Simulation summary

At the DFT-PBE level, Mg₃In₂Te₆ (space group #5) shows a theoretical density of 4.46 g/cm³, a formation energy ΔEcp relative to the most competing phases of 15 meV/atom and a cohesive energy of 2.77 eV per atom.

According to DFT-r2SCAN, EuOs₂P₂ (space group #139) has a theoretical density of 11.18 g/cm³, a cohesive energy of 5.83 eV per atom and a total DOS at the Fermi energy of 0.47 per eV per atom.

According to r2SCAN+rVV10, Cs₃SnF₅ (space group #7) has a calculated band gap Eg of 4.14 eV.

According to DFT-PBE, Nb₄MoOs₃ (space group #229) has a bulk modulus of 258 GPa.

According to DFT-r2SCAN, Ca4Pd3 (space group P6/mmm) has a net spin moment of 0.00 μB/atom.

According to r2SCAN+rVV10, KPb2Cl5 (space group Cmmm) has a cell volume per atom of 32.3 Å³/atom. In the lab, KPb2Cl5 (P21/c) shows a volume of 27.44 Å³/atom (diffraction).

According to DFT-r2SCAN, Y₂Fe₅Ni₃B₂ (space group #183) has a net spin moment of 0.00 μB/atom.

At the DFT-r2SCAN level, K2MgH4 (space group I4/mmm) shows a theoretical density of 1.63 g/cm³, a formation energy ΔEcp relative to the most competing phases of -6 meV/atom and a cohesive energy of 2.17 eV per atom.

According to DFT-r2SCAN, Sc3SnN (space group Pm-3m) has a theoretical density of 5.06 g/cm³, a cohesive energy of 5.32 eV per atom and a total DOS at the Fermi energy of 0.57 per eV per atom.

According to DFT-r2SCAN, BaUO₄ (space group #88) has an E_form of -3.20 eV per atom. Measurements on BaUO4 (Pbcm) find a formation enthalpy of -1993.8 kJ/mol (298.15 K, solution calorimetry).

At the HSE06+D3 level, SrClF (space group #166) shows a calculated minimum direct band gap of 6.91 eV, a theoretical density of 3.43 g/cm³ and a formation energy ΔEcp relative to the most competing phases of 144 meV/atom.

According to DFT-r2SCAN, Ba₂BiAt (space group #166) has a net spin moment of 0.00 μB/atom.

According to DFT-HSE06, TlCaF₃ (space group #161) has a calculated band gap Eg of 5.72 eV.

According to r2SCAN+U fit to orders, Monte Carlo, BiMnO₃ (space group #62) (transition: Curie) has a TC (energy-mapping method) of 183 K. In experiments on BiMnO3 (phase not stated), the Curie temperature is 110 K.

According to DFT-r2SCAN, Li₃Sc₃C₂Cl₄ (space group #164) has a cell volume per atom of 15.5 Å³/atom.

According to DFT-r2SCAN, Si₂SbAs (space group #160) has a net spin moment of 0.00 μB/atom.